cubic Co7 Fe1 [Fm-3m], dilute Pt impurity by r2SCAN => enthalpy of solution of Pt -0.29 eV, solution enthalpy ΔH_sol of Pt at the solid solubility limit 0.18 eV, misfit volume of Pt 5.2 Å³
orthorhombic Ag1 Cs1 Hf1 Se3 [Cmcm] by an optimally tuned hybrid with spin-orbit coupling => calculated band gap 1.45 eV
orthorhombic calcium titanate, P interstitial by r2SCAN, against HSE06's band edges => depth of the donor charge transition level from the CBM 0.01 eV, acceptor transition level relative to the valence band maximum 3.91 eV
monoclinic As2 Ca1 Pd3 [C2/m] by r2SCAN => mean atomic volume 18.0 A^3/atom
monoclinic Ba12 Mn1 O48 Sr4 Ti15 [Cm] by r2SCANh (remark: the magnetic order is undecided) => largest atomic magnetic moment 2.48 μ_B, magnetization 0.03 T
monoclinic As1 Bi1 Te3 [P2_1/m] by HSE06 with spin-orbit coupling => HSE06 direct–fundamental gap difference including SOC 0.14 eV, decrease in the HSE06 bandgap on including SOC 0.48 eV
monoclinic Cl5 Gd2 I1 [Pm] by r2SCAN => D_calc 4.43 g/cm³, ΔE vs. competing phases 21 meV atom⁻¹, cohesive energy of the solid 4.39 eV atom⁻¹
L12 Ni3Sn by r2SCAN => D_calc 9.76 g/cm³, ΔE vs. competing phases 6 meV atom⁻¹, cohesive energy of the solid 4.43 eV atom⁻¹, density of states at the Fermi level 0.53 per eV per atom
Ta2VO6 [P42/mnm] by PBEsol => compression modulus 215 GPa
ordoñezite (zinc antimonate) by HSE06 => calculated band gap 2.72 eV; vs experiment: band gap = 3.31 eV (single crystal, 295 K, UV-vis absorption edge)
trigonal Ge1 S1 Sb4 Te6 [P-3m1] by HSE06+D3 => calculated band gap 0.18 eV
ZnBeSi2N4 [I-4] by r2SCAN => ΔHf -1.13 eV atom⁻¹